Calculated properties

[DFT (PBE)] rhombohedral CaAu2ZrSn2 (space group R3m, no. 160): lattice parameter along the a axis = 4.678 Å, c lattice constant = 23.27 Å, calculated density = 8.614 g cm⁻³, mean NN distance = 2.818 Å
[PBE+U] cubic Gd4NiGa (space group F-43m, no. 216): net spin moment = 4.99 Bohr magnetons per atom
[MACE-MPA-0 (machine-learned potential)] trigonal MgCd3Zn4O8 (space group P3m1, no. 156), ε_[0001] = -0.5%, uniaxial: strain-induced change in total energy = 0.136 meV/atom, uniaxial normal stress (compression negative) = -0.617 GPa
[rigid-ion Morse (force field)] orthorhombic Ba2ZrTiO6 (space group Pmm2, no. 25), (010)-plane biaxial strain: -0.5% (remark: doubtful): strain-induced change in total energy = 0.725 meV/atom, mean in-plane stress (negative in compression) = -1.701 GPa
[optB88-vdW] orthorhombic BaH2, ε_[100] = -1.2%, uniaxial: volume per atom = 18.3 Å^3/atom; vs experiment: unstrained BaH2 (Pnma): volume = 18.54 Å³/atom (diffraction)
[DFT (PBEsol)] MgBe4Au3 (space group R3) (remark: doubtful: it includes the strain energy of another functional's geometry): heat of formation = -0.15 eV per atom
[HSE06@PBE] HfZrSi2O8 (space group C222), -0.5% uniaxial strain along [100]: computed smallest direct gap = 5.466 eV
[PBE+D3(BJ)] 2H-WSe2 (space group P6_3/mmc, no. 194): computed band gap = 0.86 eV; vs experiment: band gap = 1.2 eV (2H)
[DFT (PBEsol)] tetragonal LaCuOS (space group P4/nmm, no. 129): ε(0) = 21.0
[PET-OMat-S (machine-learned potential)] trigonal Mg3Zn3S5Se (space group P3m1, no. 156): heat of formation = -1.09 eV per atom
[PBEsol0] trigonal K2NaNb3Se9 (space group P3m1, no. 156): computed band gap = 1.39 eV
[DFT (PBEsol)] PbPd3Te4 (space group Pmmm): density of states within about 0.2 eV of the Fermi energy = 0.344 states/eV per atom
[DFT (PBEsol)] hexagonal SiP2O7 (space group P6_3/m, no. 176), (0001)-plane biaxial strain: -1%: lattice parameter along the a axis = 4.692 Å, c lattice constant = 12.09 Å, calculated density = 2.912 g cm⁻³, mean NN distance = 1.549 Å, shortest O–neighbor distance in the first coordination shell = 1.520 Å, maximum distance from O to its first-shell neighbors = 1.569 Å; vs experiment: unstrained SiP2O7 (AIII, monoclinic, P21/c): density = 3.046 g/cm³ (single crystal, X-ray density, X-ray diffraction)
[DFT (PBEsol)] rhombohedral GaTaCGe (space group R3m, no. 160), lattice parameters set to GaVCGe values: density of states within about 0.2 eV of the Fermi energy = 0.546 states/eV per atom, avg. Fermi velocity v_F = 4.471 10⁵ m/s
[DFT (PBE)] trigonal InGaAs2N4 (space group P3m1, no. 156) (remark: without LO-TO splitting): highest optical phonon frequency at Γ = 588 cm^-1
[PET-OMAD-S (machine-learned potential)] cubic HfTa3C4 (space group Pm-3m, no. 221) (remark: without LO-TO splitting): highest optical phonon frequency at Γ = 658 cm^-1
[WC] ScSbSeTe2, 2D form: heat of formation = -0.71 eV per atom
[PET-OMAD-S (machine-learned potential)] tetragonal WSiAs (space group P4/nmm, no. 129): heat of formation = -0.17 eV per atom
[PET-OMat-S (machine-learned potential)] rhombohedral PdCoOS (space group R3m, no. 160): volume per atom = 13.2 Å^3/atom
[HSE06@PBE] 4H-ZnS, +1.6% biaxial strain parallel to (10-10), zero out-of-plane strain: computed band gap = 3.24 eV; vs experiment: unstrained ZnS (4H, P63mc): band gap = 3.85 eV
[DFT (PBE)] hexagonal ZrMoN2 (space group P-6m2, no. 187), (0001)-plane biaxial strain: -0.5%: volume per atom = 12.8 Å^3/atom
[rSCAN] tetragonal Cu2HgCl4 (space group I-42m, no. 121): computed smallest direct gap = 0.233 eV
[DFT (PBE)] Co2Al9 (space group P21/c), on the lattice of Ir2Al9: mean NN distance = 2.498 Å, avg. NN distance at the Co site (9 neighbors) = 2.528 Å
[PET-OMAD-S+D3(BJ) (machine-learned potential)] monoclinic In2Ga4P5As (space group Cm, no. 8), ε_[100] = -1.2%, uniaxial: strain-induced change in total energy = 1.007 meV/atom, uniaxial normal stress (compression negative) = -1.222 GPa